Formula & Symmetry & System & observed & Theory & Remark & Result \\
\hline
SrPbZrTiO6 & P4mm & - & - & PBEsol & doubtful & directionally averaged hole effective mass (harmonic mean) 1.614 m_e \\
rock-salt HfN & Fm-3m & - & volume = 11.53 Å³/atom (diffraction) & r2SCAN & - & volume 11 Å^3/atom \\
Na$_{2}$Fe$_{3}$PdO$_{6}$ & R-3m & - & - & PBE+U & - & cell parameter a 6.043 Å; c-axis lattice parameter 16.96 Å \\
Hf3Bi2S3 & P-62m & - & - & PBE & - & volume 24 Å^3/atom \\
Fe$_{2}$Co$_{2}$BC & Pm & ε_[100] = +1.5%, uniaxial & - & PBEsol & - & longest C–neighbour distance in the first coordination sphere 1.918 Å; average lateral strain -0.638 % \\
IrCo & R-3m & +1% biaxial strain in the (0001) plane & - & PBE & - & theoretical energy gap 0.0 eV \\
ErGa$_{3}$ & Pm-3m & at p = 15 GPa & ErGa3 (Pm-3m) at ambient pressure: volume = 18.67 Å³/atom (diffraction) & AM05+U & - & volume 16 Å^3/atom \\
ScInGa2O6 & P-3m1 & - & - & SevenNet-l3i5 (machine-learned potential) & - & lowest optical phonon frequency at Γ (imaginary shown as negative) 93.40 cm⁻¹ \\
hexagonal diamond Si & - & - & a = 3.8, c = 6.28 Å (δ-Si, α-La type, decompressed from β-Si); Si (Fd-3m): density = 2.3 g/cm³ (298 K, rounded value) & PBE & - & mass per unit volume 2.283 g/cm^3; mean nearest-neighbour distance 2.363 Å; cell parameter a 3.850 Å; c-axis lattice parameter 6.363 Å; average Si-site bond length (4 nearest neighbors) 2.367 Å \\
ε-FeSi-type NiSi & - & (001) biaxial strain, ε = +1% & - & PET-OMat-S (machine-learned potential) & - & strain energy per atom 1.015 meV atom⁻¹; mean in-plane stress σ$_{∥}$ (positive = tensile) 1.505 GPa \\
Cs2AgYCl6 & Fm-3m & -2% biaxial strain in the (001) plane & - & PBEsol & - & static dielectric constant 13 \\
TiSn$_{3}$S$_{6}$Se$_{2}$ & Cm & (001) biaxial strain, ε = +2.4% & - & PBEsol & - & strain energy per atom 6.258 meV atom⁻¹; mean in-plane stress σ$_{∥}$ (positive = tensile) 1.801 GPa \\
InS & - & sheet, +2.4% uniaxial strain along a shortest lattice vector, other dimensions held & - & PBE+D3(BJ)+SOC & - & ionization potential (IP) 6.2 eV \\
WTaS$_{2}$Se$_{2}$ & P-6m2 & - & - & PBE+D3(BJ) & - & volume 19 Å^3/atom \\
alpha-CuInSe$_{2}$ & - & (001) biaxial strain, ε = -1% & - & PET-OMat-S (machine-learned potential) & - & strain energy per atom 0.880 meV atom⁻¹; mean in-plane stress σ$_{∥}$ (positive = tensile) -0.564 GPa \\
TiWCo$_{4}$ & F-43m & - & - & WC & - & DOS near E$_{F}$ (about ±0.2 eV) 1.768 states/eV per atom; largest atomic spin magnetic moment 0.009 μB \\
Al$_{3}$AsSb$_{2}$ & P3m1 & (10-10) biaxial strain, ε = -1% & - & PBEsol & without LO-TO splitting & highest optical phonon frequency at Γ 360 cm⁻¹ \\
Na$_{2}$TaNbO$_{6}$ & P4/mmm & (001) biaxial strain, ε = -1.5% & - & PET-OMat-S (machine-learned potential) & - & volume 12 Å^3/atom \\
PdCo & P-6m2 & - & PdCo (phase not stated): saturation moment per atom = 1.16 μB & PBE & - & magnetic moment per atom 1.1 Bohr magnetons per atom \\
SiSn & P6$_{3}$mc & (0001) biaxial strain, ε = +1% & - & optB88-vdW & - & volume 29 Å^3/atom \\
In$_{2}$CuBi & Fm-3m & at p = 8 GPa & - & PET-MAD-S 1.6 (machine-learned potential) & - & volume 22 Å^3/atom \\
Ni & - & - & shear modulus = 75.8 GPa (fcc), Young's modulus = 207 GPa, C11 = 248.1 GPa (fcc, 298 K) & PBEsol & - & DOS near E$_{F}$ (about ±0.2 eV) 1.630 states/eV per atom; mean carrier speed at the Fermi energy 2.920 10⁵ m/s; spin polarization near the Fermi level -79.17 %; Voigt–Reuss–Hill shear modulus 109.9 GPa; E$_{VRH}$ 284.6 GPa; c$_{11}$ 322.6 GPa \\
Ba & I4/mmm & - & Ba (Im-3m): bulk modulus = 9.61 GPa (298 K) & PBEsol+D3(BJ) & - & bulk modulus K 10 GPa \\
ZrP$_{2}$S$_{6}$ & Fdd2 & (100) biaxial strain, ε = +1.2% & - & PBEsol & - & cell parameter a 7.756 Å; unit-cell parameter b 11.67 Å; c-axis lattice parameter 22.10 Å; mass per unit volume 2.295 g/cm^3; mean nearest-neighbour distance 2.085 Å; shortest Zr–X distance (X in the first shell) 2.548 Å \\